ScCo3C in Pm-3m / r²SCAN / K0 174 GPa
Mn4Fe2GaGe in P-4m2 / r²SCAN / computed band gap 0.00 eV
RbDyO2 in R-3m / PBE / ΔHf -2.68 eV atom⁻¹
zinc-blende cadmium(II) telluride in F-43m / r²SCAN+rVV10 / G-modulus 14 GPa / elastic modulus (E) 37 GPa [measured: shear modulus = 14.2 GPa, Young's modulus = 36.52 GPa (cubic)]
P (elemental phosphorus) in Cmmm / r²SCAN+rVV10 / V/N 15.2 Å3/atom [measured: P (Cmce): volume = 19.03 Å³/atom (293 K, diffraction)]
half-Heusler LiCdP in F-43m / r²SCAN+rVV10 / G-modulus 41 GPa / elastic modulus (E) 100 GPa
Ra2NbWO6 in Fm-3m / r²SCAN+U / magnetic moment 0.00 μB/atom
rock-salt BaTe in Fm-3m / HSEsol / computed Eg^dir 2.59 eV / density 5.21 g/cm^3 / energy relative to competing phases -297 meV/atom [measured: density = 5.13 g/cm³ (298 K)]
Fe3Ni3H2 in Cmmm / r²SCAN / largest site-resolved magnetic moment 3.10 μ_B / μ_0M_s 1.67 T / spin polarization ratio at the Fermi energy (absolute value) 46 % / energy of the lowest non-ferromagnetic order relative to the ferromagnetic state 82 meV per magnetic atom
KSn2I5 in Ima2 / r²SCAN+rVV10 / ΔHf -0.81 eV atom⁻¹
BaTiSe3 (barium titanium selenide) in P63mc / r²SCAN+rVV10 / V/N 25.9 Å3/atom
Fe3Se4 in Pmm2 / PBE / magnetic moment 0.00 μB/atom [measured: Fe3Se4 (ordered NiAs type, C2/m): saturation moment per atom = 0.0986 μB]
Ho3Pd4Ge4 in Immm / r²SCAN / V/N 18.4 Å3/atom [measured: volume = 17.97 Å³/atom (diffraction)]
C10S4Cl4 in P-1 / r²SCAN+D4 / ΔHf 0.07 eV atom⁻¹
Li2V(PO4)F2 in C2, element: Li / r²SCAN / computed electronic band gap of the fully Li-deintercalated structure 1.87 eV
PaNi2B2C in I4/mmm, compare: mixture / LDA / band gap calculated within the local density approximation 0.00 eV
Fe2F7 in Imma / PBE+U / largest site-resolved magnetic moment 4.02 μ_B / μ_0M_s 0.08 T / energy of the lowest non-ferromagnetic order relative to the ferromagnetic state -62 meV per magnetic atom
Ag3BO3 (silver(I) orthoborate) in R-3c / r²SCAN+rVV10 / magnetic moment 0.00 μB/atom
LaZrO2N in Pnma / r²SCAN / ΔHf -3.04 eV atom⁻¹
KBePO4 in Pna21 / r²SCAN / V/N 12.5 Å3/atom [measured: volume = 12.51 Å³/atom (diffraction)]
Gd6WO12 in R-3 / r²SCAN / magnetic moment 0.00 μB/atom
CoCl2 (cobalt dichloride) in Pa-3 / PBE / largest site-resolved magnetic moment 2.42 μ_B / μ_0M_s 0.00 T / energy of the lowest non-ferromagnetic order relative to the ferromagnetic state -38 meV per magnetic atom [measured: CoCl2 (rhombohedral, R-3m): ordered moment = 3.1 μB (for Co, neutron diffraction)]
LiMnFeF6 in R3 / HSE06 / ΔHf -2.84 eV atom⁻¹
RbCdIn2P3 in P42/mmc / r²SCAN / magnetic moment 0.00 μB/atom